Computed values

GLLB-SC predicts that WS2 (P63/mmc, No. 194) has a calculated smallest direct gap of 2.178 eV. Measurements on it find a smallest direct gap of 1.97 eV (roughly, as the A exciton's energy, at an unstated temperature, by spectroscopic ellipsometry, on exfoliated multilayer flakes). PBE predicts that Al4P3As(010) (Cm, No. 8) (5.9 Å film) has a calculated smallest direct gap of 0.396 eV. HSE06@PBE predicts that Mg2SSe(11-20) (P3m1, No. 156) (6.2 Å film) has a calculated smallest direct gap of 3.891 eV. PBE+D3(BJ) predicts that GaS (R-3m) has a calculated smallest direct gap of 1.432 eV. As measured, GaS (3-layer polytype, R-3m) has a band gap of 2.55 eV (film, room-temperature photoluminescence).